First-principles data

According to vdW-DF, a film, in (0001) orientation, of Ru (roughly 8 Å in thickness, outermost Ru sites occupied by Ir) has a density of electronic states g(E) within roughly 0.2 eV on either side of the Fermi level of 0.906 states/eV per atom. According to DFT (PBEsol), Cu2In2S3Se (C2) has a lattice parameter a of 12.47 Å, a unit-cell edge length b of 5.553 Å and a lattice parameter c of 5.552 Å. At the DFT (PBE) level, the (101) facet of strontium cobalt arsenide SrCo2As2 (I4/mmm) (d_slab = 3.8 Å) (remark: doubtful: the gap is so narrow that the bands may be crossed or inverted) shows a theoretical energy gap of 0.1 eV. At the DFT (PBEsol) level, Cu substituting for Ni (site 1 of 3) in Fe3PdPt3Ni5 (Pmmm) (10% Cu) shows a density of electronic states g(E) within roughly 0.4 eV on either side of the Fermi level of 0.959 states/eV per atom, a spin polarization near the Fermi level of -48.62 %, a M_tot per cell of 26.88 μB and a maximum site-projected spin moment of 3.079 μB. According to DFT-LDA, Ir3Rh intermetallic (I4/mmm) has a density of electronic states g(E) within roughly 0.4 eV on either side of the Fermi level of 1.023 states/eV per atom. Experimentally, Ti3Ga (P63/mmc) has a volume of 16.54 Å³/atom (diffraction). At the SevenNet-l3i5 (machine-learned potential) level, D019 Ti3Ga shows a volume of 16 Å³ per atom. According to RPBE, the (100) surface of TiGeO4 (Cmmm) (12.8 Å film) has a theoretical energy gap of 1.6 eV. At the PET-MAD-S 1.6 (machine-learned potential) level, the calcium tin telluride Ca3SnTe4 (Pm-3m) shows a volume of 32 Å³ per atom. At the DFT (r2SCAN) level, In3P2As (P3m1) shows a volume of 27 Å³ per atom. According to rev-vdW-DF2, the (100) facet of Ca3Au intermetallic (Pnma) (d_slab = 11.7 Å) has a density of electronic states g(E) within roughly 0.2 eV on either side of the Fermi level of 0.820 states/eV per atom. When TiC (P63/mmc) is measured, a = 3.06 Å (hexagonal martensite, deformation-induced martensite). When TiC (Fm-3m) is measured, the density is 4.9 g/cm³ (whisker). At the DFT (PBE) level, the titanium carbide TiC (P6_3/mmc) shows a lattice parameter a of 3.615 Å, a lattice parameter c of 4.292 Å, a theoretical density of 4.095 g/cc, a mean distance to the closest neighbouring atom of 2.087 Å and a smallest interatomic separation of 2.087 Å. According to DFT (r2SCAN), the (001) facet of cubic CsO4Cl (F-43m) (d_slab = 12.1 Å) has a surface energy of 0.1 J/m².